Simulation summary

| crystal | symmetry | case | functional | result | experimental value |
|---|---|---|---|---|---|
| ZrPdGe | P63mc | - | PET-MAD-S 1.6 (machine-learned potential) | elastic constant C44 69.86 GPa; Hill-averaged Poisson ratio 0.324; polycrystalline longitudinal sound velocity 5.005 km s⁻¹; vt (polycrystal) 2.554 km s⁻¹; Debye temperature (elastic) 327.2 K | - |
| BeKN | Cmce, no. 64 | - | mBJ | average electron effective mass 0.72 m₀ | - |
| Co2LiGe | I4/mmm, no. 139 | - | DFT-LDA | volume per atom 10.3 Å3/atom | Co2LiGe (Fm-3m): volume = 11.41 Å³/atom (diffraction) |
| CuGeF6 | P-1, no. 2 | (001)-plane biaxial strain: -1% | HSE06 hybrid DFT | calculated electronic band gap 4.56 eV | - |
| Al2Cs2As2S | C2/m, no. 12 | - | DFT-LDA | calculated minimum direct band gap 1.742 eV | - |
| Ti4GaSiN2 | P-6m2 | - | MS2 | density of states N(E) averaged over approximately EF ± 0.2 eV 0.456 states/eV per atom | - |
| CoNi | Pm-3m, no. 221 | - | PET-OMat-S (machine-learned potential) | volume per atom 10.9 Å3/atom | - |
| InRh2Zn | Fm-3m, no. 225 | - | r2SCAN+SOC | volume per atom 14.9 Å3/atom | - |
| Ca2ICl3 | Cm | - | HSE06+D3(BJ) | volume per atom 30.3 Å3/atom | - |
| Rb2TaSCl5 | I4mm | - | DFT (PBEsol) | elastic constant C33 18.15 GPa; elastic constant C44 7.45 GPa; Hill-averaged Poisson ratio 0.276; polycrystalline longitudinal sound velocity 2.440 km s⁻¹; vt (polycrystal) 1.357 km s⁻¹; Debye temperature (elastic) 148.5 K | - |
| ordered Sc0.5Ga0.5N | P2/m, no. 10 | - | DFT (PBEsol) | formation energy from the elements -1.07 eV atom⁻¹ | - |
| AlSc2N3 | Immm, no. 71 | under uniaxial strain of +3.6% in the [010] direction, other dimensions fixed | r2SCAN meta-GGA | calculated minimum direct band gap 2.142 eV | - |